PBEsol predicts that La3PbTe4 (space group Pm-3m, no. 221) has an isotropic aggregate VS of 1.757 km/s and a Debye temperature ΘD from the average sound velocity of 182.5 K.

BLYP+D3 predicts that GaAl2P2As (space group I-4m2, no. 119) has an isotropic aggregate VS of 3.822 km/s and a Debye temperature ΘD from the average sound velocity of 448.6 K.

PBEsol predicts that GaAlAs2 (space group P-4m2) has an isotropic aggregate VS of 3.033 km/s and a Debye temperature ΘD from the average sound velocity of 353.7 K.

PBEsol gives rhombohedral germanium telluride ((0001)-plane biaxial strain: -1%) an isotropic aggregate VS of 2.344 km/s and a Debye temperature ΘD from the average sound velocity of 260.3 K. In the lab, unstrained GeTe (R3m) shows a transverse speed of sound of 1.74 km/s (polycrystal, 300 K, resonant ultrasound) and a Debye temperature of 166 K (calorimetric, from liquid-helium-range heat capacity).

PBEsol gives L10 PdAu an isotropic aggregate VS of 1.802 km/s and a Debye temperature ΘD from the average sound velocity of 241.7 K.

PET-OMAD-S (machine-learned potential) predicts that L12 Pd3Pt (space group Pm-3m, no. 221) has an isotropic aggregate VS of 1.867 km/s and a Debye temperature ΘD from the average sound velocity of 257.1 K.

PBEsol gives silicon carbide (space group P3m1, no. 156) ((0001)-plane biaxial strain: -1.5%) an isotropic aggregate VS of 7.319 km/s and a Debye temperature ΘD from the average sound velocity of 1100 K. In experiments on unstrained SiC (adamantine), the Debye temperature is 1185 K (single crystal). In experiments on unstrained SiC (phase not stated), the transverse speed of sound is 7.27 km/s (approximate).

PBEsol predicts that Na8S3O (space group Pm-3m, no. 221) has an isotropic aggregate VS of 2.996 km/s and a Debye temperature ΘD from the average sound velocity of 361.4 K.

PBEsol predicts that ZnCd3Te4 (space group P-43m, no. 215) has an isotropic aggregate VS of 1.668 km/s and a Debye temperature ΘD from the average sound velocity of 174.5 K.

PET-OMAD-S (machine-learned potential) predicts that Cs3RbF4 (space group Pm-3m, no. 221) has an isotropic aggregate VS of 1.600 km/s and a Debye temperature ΘD from the average sound velocity of 180.8 K.

PBEsol gives zinc-blende ZnSe (space group F-43m) (+1% biaxial strain in the (111) plane) an isotropic aggregate VS of 2.326 km/s and a Debye temperature ΘD from the average sound velocity of 273.5 K. When unstrained ZnSe (F-43m) is measured, the transverse speed of sound is 2.46 km/s and the Debye temperature is 271 K.

PET-OMAD-S (machine-learned potential) gives NaLi2Co3O6 (space group C2/m, no. 12) an isotropic aggregate VS of 4.325 km/s and a Debye temperature ΘD from the average sound velocity of 701.5 K.

PBEsol gives cooperite (platinum(II) sulfide) (+0.5% [001] uniaxial strain) an isotropic aggregate VS of 1.821 km/s and a Debye temperature ΘD from the average sound velocity of 232.9 K.

PET-OMAD-S (machine-learned potential) gives K3NaMg4Sb4 (space group I4mm, no. 107) an isotropic aggregate VS of 2.052 km/s and a Debye temperature ΘD from the average sound velocity of 218.0 K.

PET-OMAD-S (machine-learned potential) predicts that Zn4Se3O (space group P-43m, no. 215) has an isotropic aggregate VS of 2.369 km/s and a Debye temperature ΘD from the average sound velocity of 294.9 K.

PBEsol gives Sc2InN3 (space group I4/mmm) (+1.2% uniaxial strain along [001]) an isotropic aggregate VS of 4.722 km/s and a Debye temperature ΘD from the average sound velocity of 685.5 K.